compound; symmetry; case; method; remark; result; measured
(110)-oriented Ba₃ThS₇ surface; Imm2, orthorhombic; -; r²SCAN+rVV10; -; surface formation energy 0.68 J m⁻²; -
Sr₂BiScO₆; P2₁/c, monoclinic; -; DFT (r2SCAN); -; electronic contribution to the dielectric constant from r2SCAN 4.42; -
Hf₂(CN₂)N₂; P-3m1, trigonal; -; hybrid DFT (HSE06); -; HSE06 BTE lattice thermal conductivity κ_L in the best-conducting direction at 300 K 3.44 W m⁻¹ K⁻¹; -
inverse spinel NFO; P4₁22, tetragonal; temperature: 300; Boltzmann equation in r²SCAN+U; without scattering by spins; "average lattice thermal conductivity at 300 K (r2SCAN+U) 27.0 W m⁻¹ K⁻¹; lowest directional κ_L at 300 K (r2SCAN+U, phonon BTE) 26.29 W m⁻¹ K⁻¹; lattice thermal conductivity anisotropy κ_max/κ_min at 300 K (r2SCAN+U, BTE) 1.08"; NiFe2O4 (Fd-3m): thermal conductivity = 12.3 W/(m K) (polycrystal, 93.3% dense, 300 K, laser flash diffusivity)
LiLa₂Ir₄Ge₃; P-4m2, tetragonal; -; DFT (r2SCAN); -; net magnetization 0.00 μB/atom; -
Na₂Zr(OH)₆; P-3, trigonal; -; r²SCAN+rVV10; -; mean atomic volume 9.4 Å^3/atom; -
Ba₂Al₂O₅; Pbca, orthorhombic; -; hybrid DFT (HSE06); -; mean atomic volume 15.4 Å^3/atom; -
GaNbO₄ (gallium niobate); I4₁md, tetragonal; -; r²SCAN+U; -; "G-modulus 97 GPa; Young's modulus E 255 GPa"; -
olivine-type Mg₂SnSe₄; -; -; G0W0@r²SCAN; -; theoretical difference between the direct and fundamental G0W0 band gaps without excitonic effects 0.00 eV; -
monoclinic strontium metaniobate; -; -; hybrid DFT (HSE06); -; "theoretical minimum direct band gap 4.61 eV; theoretical E_gap with SO coupling 4.61 eV; ρ 5.16 g/cm3; signed distance to the hull of all other phases (positive above) -33 meV atom⁻¹"; band gap = 4.18 eV (powder, UV-vis diffuse reflectance absorption edge), density = 5.11 g/cm³ (monoclinic, 298 K)
In2S3; I41/amd; -; DFT (r2SCAN); -; formation energy -0.77 eV/atom; formation enthalpy = -82.8 kcal/mol (Knudsen mass spectrometry)
LaBi₃Te₆; P2₁/m, monoclinic; -; r²SCAN+rVV10; -; "ρ 7.11 g/cm3; signed distance to the hull of all other phases (positive above) 27 meV atom⁻¹; cohesive energy E_c 3.31 eV/atom"; -
MgTi2N3; Immm; spin-orbit: if heavy; phonons alone in r²SCAN, at 300 K; -; "phonon-limited electrical resistivity at 300 K 26.29 μΩ cm; electron MFP at 300 K (r²SCAN, incl. SOC correction if any) 5.5 nm"; -
MgPt₂Se₆; C2/m, monoclinic; NM calculation; DFT (r2SCAN); -; "ρ 7.54 g/cm3; cohesive energy E_c 3.65 eV/atom; D(E_F) 0.03 per eV per atom"; -
Ga₄SnAs₂Se; I-42m, tetragonal; temperature: 300, mass of: As, mass: 121.8; Boltzmann equation in r²SCAN+rVV10, with As's mass set to 121.8; -; "off-diagonal share of the phonon thermal conductivity at 300 K from r2SCAN Boltzmann transport with one atomic species assigned a different mass 0.82 %; four-phonon contribution to the total scattering rate of heat-carrying phonons at 300 K with one element's mass modified (BTE, r2SCAN) 10.2 %; phonon mean free path at 50% cumulative lattice thermal conductivity at 300 K (BTE, r2SCAN, one element's mass changed) 122.7 nm; BTE-calculated LTC along the a axis at 300 K using r2SCAN with one element assigned a different mass 14.09 W m⁻¹ K⁻¹; b-axis lattice thermal conductivity at 300 K (BTE, r2SCAN) with the atomic mass of one element changed 14.09 W m⁻¹ K⁻¹; c-axis lattice thermal conductivity at 300 K from the Boltzmann transport equation in r2SCAN with the atomic mass of one element altered 10.58 W m⁻¹ K⁻¹"; -
(100)-oriented orthorhombic barium disilicide surface; -; -; DFT (r2SCAN); -; surface formation energy 0.53 J m⁻²; -